| compound | space group | lab value | functional | remark | result |
|---|---|---|---|---|---|
| Sc2Ti4Ni3N3 | C2/c, no. 15 | - | r2SCAN | - | V_zz(Sc) 0.88 ×10²¹ V/m²; EFG asymmetry (Sc) 0.47; absolute value of the nuclear quadrupole coupling constant of scandium 4.70 MHz; highest NQR transition frequency for Sc 0.983 MHz |
| LiTi3Se6 | P-3m1, no. 164 | - | HSE06 | - | computed energy gap 0.0 eV |
| CaBe2As2 | P-3m1, no. 164 | - | r2SCAN | - | Pugh ratio (K/G) 1.37; longitudinal sound velocity v_L 6.15 km/s; transverse acoustic velocity 3.74 km/s; average acoustic velocity 4.13 km/s; T_Debye 473 K; minimum lattice contribution to the thermal conductivity 1.1 W m-1 K-1 |
| BiCdCl | Cm, no. 8 | - | r2SCAN + spin-orbit coupling | - | spin-orbit-induced spin splitting in the valence band 48 meV; linear spin-splitting coefficient for holes 0.88 eV Å; spin-splitting energy ΔE (CB) 360 meV |
| C20H14ClN | P-1, no. 2 | - | r2SCAN+rVV10 | - | hydrostatic pressure coefficient of the energy gap -87.4 meV/GPa; computed volumetric deformation potential of the energy gap 0.85 eV; computed dE_g^dir/d ln V 0.84 eV; K 9.7 GPa |
| Sc4Pd3Pt2 | C2/m, no. 12 | - | r2SCAN | metallic, and in good metals electrons carry most of the heat | Pugh ratio (K/G) 3.80; longitudinal sound velocity v_L 4.32 km/s; transverse acoustic velocity 1.91 km/s; average acoustic velocity 2.15 km/s; T_Debye 248 K; minimum lattice contribution to the thermal conductivity 0.68 W m-1 K-1 |
| BaMgInGe2 | I-4m2, no. 119 | - | r2SCAN | - | mean imaginary dielectric constant ε₂ due to interband transitions at wavelengths of 800 to 2500 nm 15 |
| Cs2Cu2Si8O19 | P2_1/m, no. 11 | - | HSE06 | - | computed minimum direct band gap 4.70 eV |
| Mg4Au5Zn | P4/mmm, no. 123 | - | r2SCAN | - | number of electrons in occupied 5d states per Au atom 9.8; Au 5d-band center vs. E_F (occupied states) -5.09 eV; number of electrons in occupied 3d states per Zn atom 10; Zn 3d-band center vs. E_F (occupied states) -7.90 eV |
| RbAlF4 | I4/mcm, no. 140 | - | r2SCAN | - | electron density-of-states effective mass 0.51 mₑ; effective DOS N_c (T = 300 K) 9.2e+18 per cm³; E_CB2 − E_CB1 2.03 eV; hole eff. mass 36 mₑ; density of states effective mass of holes 21 mₑ; effective density of states in the valence band at 300 K 2.5e+21 per cm³ |
| Mg2Ga5 | C2/m, no. 12 | - | r2SCAN | - | closest Ga–Ga contact distance 2.84 angstrom; shortest Mg–Ga bond length 2.88 angstrom |
| Sc6C2AsSe3 | C2/m | - | r2SCAN | metallic, and in good metals electrons carry most of the heat | Pugh ratio (K/G) 1.42; longitudinal sound velocity v_L 6.58 km/s; transverse acoustic velocity 3.97 km/s; average acoustic velocity 4.39 km/s; T_Debye 500 K; minimum lattice contribution to the thermal conductivity 1.2 W m-1 K-1 |
| C4H10CaN2O5 | P-1, no. 2 | - | r2SCAN+rVV10 | - | number of electrons in occupied 2p states per C atom 2.2; occupied C 2p band centre relative to the VBM -5.21 eV; number of electrons in occupied 2p states per O atom 4.8; occupied O 2p band centre relative to the VBM -3.06 eV; number of electrons in occupied 2p states per N atom 4.0; occupied N 2p band centre relative to the VBM -3.90 eV |
| ZnMnF5 | P21/c | - | r2SCAN+U shifted to the HSE06 gap | - | zero-frequency electronic refractive index 1.56; clamped-ion dielectric permittivity ε(∞) 2.44; index of refraction n for 589 nm light 1.58; optical anisotropy Δn in the long-wavelength limit 0.113; birefringence at a wavelength of 589 nm 0.126; V-number 38 |
| Na2TeI6 | R-3, no. 148 | - | r2SCAN+rVV10 | - | m_e* 2.00 mₑ |
| Nb6C5 | P3_112, no. 151 | - | r2SCAN | - | bulk elastic modulus 249 GPa |
| FeP4O12 | C2/c, no. 15 | - | r2SCAN+U | - | shortest P–O bond length 1.48 angstrom; shortest Fe–O bond length 1.97 angstrom |
| CuIn2Se4 | C2/m, no. 12 | - | r2SCAN+rVV10 | - | worst-axis ρ_0λ 820 ×10⁻¹⁶ Ω m² |
| Gd4TiO4Se4 | C2/m | band gap = 0.38 eV (polycrystal, transport gap) | HSE06 | - | computed energy gap 1.3 eV |
| SrCaTi2O6 | Pmc2_1, no. 26 | - | r2SCAN | - | number of electrons in occupied 3d states per Ti atom 2.0; occupied Ti 3d band centre relative to the VBM -3.11 eV; number of electrons in occupied 2p states per O atom 5.1; occupied O 2p band centre relative to the VBM -2.07 eV |
| La3Ni2Zn9 | Immm, no. 71 | - | r2SCAN | - | imaginary dielectric function ε_2 (interband only) at 3 eV 11; imaginary dielectric function ε_2 (interband only) at 5 eV 6.9 |
| RbCN5O3 | P21/c | - | r2SCAN | - | number of electrons in occupied 4p states per Rb atom 6.0; occupied Rb 4p band centre relative to the VBM -9.38 eV; number of electrons in occupied 2p states per C atom 2.1; occupied C 2p band centre relative to the VBM -6.50 eV; number of electrons in occupied 2p states per N atom 2.8; occupied N 2p band centre relative to the VBM -5.65 eV |
| Cu2FeSbO6 | Ibca | - | r2SCAN+U | - | ΔH_f -1.3 eV atom⁻¹ |
| MnRhAl2 | P4/mmm, no. 123 | - | r2SCAN | metallic, and in good metals electrons carry most of the heat | Pugh ratio (K/G) 1.38; longitudinal sound velocity v_L 6.26 km/s; transverse acoustic velocity 3.80 km/s; average acoustic velocity 4.20 km/s; T_Debye 526 K; minimum lattice contribution to the thermal conductivity 1.4 W m-1 K-1 |